When FeN (F-43m) is measured, the volume is 9.99 Å³/atom (diffraction). We ran rMS-RPBEl on tetragonal FeN (No. 139) and found that its average volume per atom is 8 Å³ per atom.

Measurements on CsPbBr3 (Pnma) find a volume of 39.66 Å³/atom (293 K, diffraction). We ran SevenNet-0 (machine-learned potential) on orthorhombic CsPbBr3 and found that its average volume per atom is 41 Å³ per atom.

We ran DFT (r2SCAN) on SnCdTeSe (P4/mmm) (at 1 GPa) and found that its average volume per atom is 27 Å³ per atom.

When monoclinic Zr4NiPt3Ge4 (No. 6) (-1.5% uniaxial strain along [010]) is calculated with PET-OMAD-S (machine-learned potential), the average volume per atom is 16 Å³ per atom.

We ran DFT (r2SCAN) on RbAg3I6 (Cmmm) (at 6 GPa) and found that its average volume per atom is 31 Å³ per atom.

As measured, LaN (Fm-3m) has a volume of 18.62 Å³/atom (diffraction). When rock-salt LaN (No. 225) is calculated with rVV10, the average volume per atom is 19 Å³ per atom.

We ran DFT (PBEsol) on hexagonal Mn3Se4 (No. 176) and found that its average volume per atom is 19 Å³ per atom.

When cubic VNbFe4 (No. 216) is calculated with DFT (PBEsol) (remark: doubtful), the average volume per atom is 12 Å³ per atom.

When Ti4NbW3Cu4 (P-1) (at 5 GPa) is calculated with HSE12s, the average volume per atom is 14 Å³ per atom.

Measurements on unstrained In6WO12 (R-3) find a volume of 12.19 Å³/atom (diffraction). When In6WO12 (R-3) (+3.6% uniaxial strain along [0001]) is calculated with PET-OMAD-S (machine-learned potential), the average volume per atom is 13 Å³ per atom.

We ran optB88-vdW on ZrTiS4 (P2/m) (+3% biaxial strain in the (100) plane) and found that its average volume per atom is 22 Å³ per atom.

We ran DFT (r2SCAN) on TlSe-type In0.5Ga0.5Se and found that its average volume per atom is 26 Å³ per atom.

We ran HSE03 on Lu4Co2NiZn (R-3m) and found that its average volume per atom is 18 Å³ per atom.

We ran DFT (PBEsol) on tetragonal LiLa2AuO2Se2 (No. 115) and found that its average volume per atom is 19 Å³ per atom.

In experiments on GaTe (C2/m), the volume is 29.94 Å³/atom (diffraction). We ran DFT-LDA on rock-salt GaTe and found that its average volume per atom is 24 Å³ per atom.

When tetragonal ordered AlAs0.75Sb0.25 (No. 115) is calculated with DFT (r2SCAN), the average volume per atom is 24 Å³ per atom.